Computed values

MoAl5 (space group R32) was studied in EAM (force field) (remark: doubtful: it relaxed to a cell whose proportions differ from the given one's by over 8%), where its volume per atom equals 17.2 Å3/atom. In the lab, MoAl5 (R-3c) shows a volume of 15.47 Å³/atom (diffraction).
Within PET-OMAD-S+D3(BJ) (machine-learned potential), GaInLi₂Se₂Te₂ (space group Fmm2) is found to have a volume per atom of 25.9 Å3/atom.
Within r²SCAN, Cs2PdS2 (space group Cmc21) is found to have a ρ of 4.774 g/cc, an average nearest-neighbor distance ⟨d_NN⟩ of 2.835 Å, a unit-cell parameter a of 3.716 Å, a cell length b of 12.73 Å, a lattice parameter c of 12.84 Å and an average distance from the Cs site to its first coordination shell of 3.831 Å.
Within r²SCAN, Au₃FeTi₄ (space group P4/mmm) is found to have an average DOS within approximately ±0.2 eV of the Fermi level of 1.054 states/eV per atom.
Within HSE06, U3O8 (space group Cmmm) (+1.5% biaxial strain in the (010) plane) is found to have a net magnetic moment μ of 0.18 μB/atom.
Within TASK, MnFe3Co (space group I4mm) is found to have an average DOS within approximately ±0.2 eV of the Fermi level of 0.676 states/eV per atom, a spin polarization near E_F of -59.83 % and a maximum local spin moment of 3.246 μ_B.
Within r²SCAN, AuNb₂C (space group P6₃/mmc) is found to have a unit-cell parameter a of 3.162 Å, a lattice parameter c of 13.83 Å, a ρ of 10.95 g/cc, an average nearest-neighbor distance ⟨d_NN⟩ of 2.361 Å, a shortest Nb–neighbor distance in the first coordination shell of 2.177 Å and a maximum first-shell Nb–neighbour separation r_max of 2.177 Å. When it is measured, a = 3.175, c = 14.062 Å (powder, X-ray diffraction).
C6H2B2Cl2O4 (space group P-1) was studied in rVV10 (remark: doubtful), where its m_e* equals 2.24 m_e.
Within AM05, Hf2Co2Pt (space group P4/mbm) is found to have a formation enthalpy of -0.63 eV atom⁻¹.
WSc₆O₁₂ (space group R3̄) ((0001)-plane biaxial strain: -1.2%) was studied in HSE06, where its calculated minimum direct energy gap equals 4.903 eV, its strain energy per atom equals 3.698 meV atom⁻¹ and its average in-plane stress (tensile positive) equals -4.124 GPa.
BiTl₂IrO₈ (space group Cmmm) was studied in LDA (remark: doubtful: it includes the strain energy of another functional's geometry), where its formation enthalpy equals -0.97 eV atom⁻¹.
Within r²SCAN, Fe3Zn (space group R-3m) (spins alternating (11-20) planes) is found to have a volume per atom of 12.2 Å3/atom.
TiCdInCl₆ (space group P312) was studied in PBEsol, where its lowest zone-center optical phonon frequency (negative if imaginary) equals 36.07 cm-1.
Within PBEsol+DMFT, Ni₄PdCo₂Pt (space group Pmmm) is found to have a largest persistent d-electron local moment in the paramagnet of 1.499 μ_B, a largest instantaneous d-shell magnetic moment of 1.846 μ_B and a quasiparticle mass enhancement 1/Z of 3.151.
C5H4N2S2 (space group P21/m) was studied in rVV10, where its m_e* equals 1.15 m_e.
FePt2Rh (space group I-4m2) was studied in HSE06, where its average DOS within approximately ±0.2 eV of the Fermi level equals 0.440 states/eV per atom, its spin polarization near E_F equals -21.23 % and its maximum local spin moment equals 3.608 μ_B.
Within N12-SX, 1T-niobium diselenide (uniaxial [112̄0] strain of +2.4%) is found to have a calculated band-gap energy of 0.00 eV. When unstrained NbSe2 (trigonal prismatic polymorph) is measured, the band gap is 0 eV (a metal, no gap).
Within GW (G₀W₀@PBE), NbTaIn₂O₈ (space group P2) is found to have a calculated band-gap energy of 4.93 eV.
Ru₂O₂BrF₃ (space group C2) was studied in r2SCAN+rVV10, where its formation enthalpy equals -1.43 eV atom⁻¹.
Within HSE06+D3, As₂SO₂ (space group C2) is found to have a calculated band-gap energy of 3.62 eV.
Hg₃MgSe₂Te₂ (space group Cmm2) was studied in HSE06, where its calculated band-gap energy equals 0.68 eV.
Within MACE-MPA-0 (machine-learned potential), AuMgP (space group P6₃/mmc) is found to have a formation enthalpy of -0.25 eV atom⁻¹.
Within PET-OMat-S (machine-learned potential), Pt₃Ag₄ (space group Imm2) is found to have a volume per atom of 16.6 Å3/atom.
Within BLYP, Au₄TaMg₃ (space group P4/mmm) (at the lattice parameters of Mg₃HfAu₄) is found to have an average DOS within approximately ±0.2 eV of the Fermi level of 0.496 states/eV per atom.